Formula, Space group, experimental value, Method, Remark, Volume [Å³ per atom]
trigonal Sn₃Sb₂Se₆, P3̄1m, -, PET-MAD-S 1.6 (machine-learned potential), -, 28.8
orthorhombic Pd₅Ag₂Au₂Sn₃, Imm2, -, PET-MAD-S 1.6 (machine-learned potential), -, 17.3
cubic MoGe, P2₁3, -, optB88-vdW, -, 15.8
orthorhombic LiIn₂BiSeS, Imm2, -, PET-OMAD-S (machine-learned potential), -, 28.1
Ga4Al2PBi5, R3, -, PET-OMat-S (machine-learned potential), -, 31.2
HfSc5Ru8In2, P2/m, -, HSE06 hybrid DFT, -, 16.3
trigonal K₃NaO₂, P3̄m1, -, r2SCAN meta-GGA, doubtful: it relaxed to a cell whose proportions differ from the given one's by over 8%, 24.5
monoclinic HfTi₃Zr₈N₄, C2/m, -, DFT (PBEsol), -, 16.7
rhombohedral FePtPdNi, R3m, -, PET-OMat-S (machine-learned potential), -, 13.7
orthorhombic K₂InCl₃, Immm, -, MACE-MPA-0 (machine-learned potential), -, 33.7
orthorhombic MnCu₃O₄, Fmmm, -, HSE06 hybrid DFT, doubtful, 11.3
orthorhombic La₃Bi₂Te, Immm, -, PET-OMAD-S (machine-learned potential), -, 34.8
tetragonal TiMoC, I4₁md, -, DFT (PBEsol), -, 12.6
μ-phase Ta₇Ni₆, -, -, r2SCAN meta-GGA, -, 14.2
monoclinic W₂Nb₂V₃CrC₆, Pm, -, MACE-MPA-0 (machine-learned potential), -, 10.8
FeTeS, P2/m, -, mBEEF, -, 17.6
monoclinic Sc₆Zr₃SO₂, C2/m, -, MACE-MPA-0 (machine-learned potential), -, 18.8
V3B2, P4/mbm, volume = 10.02 Å³/atom (diffraction), PET-MAD-S 1.6 (machine-learned potential), -, 9.8
EuCo2Si2, I4/mmm, -, r2SCAN meta-GGA, -, 15.3
hexagonal KZnP, P6̄m2, KZnP (P63/mmc): volume = 24.48 Å³/atom (diffraction), DFT (PBEsol), -, 23.8
hexagonal Ti₂TaZn₆, P6/mmm, -, r2SCAN meta-GGA, -, 14.9
Cu2Al, I41/amd, -, DFT (PBEsol), -, 12.3
orthorhombic TiCoGe, Pnma, -, PET-OMat-S (machine-learned potential), -, 13.9
YbRu2Ge2, I4/mmm, -, MACE-MPA-0 (machine-learned potential), -, 18.3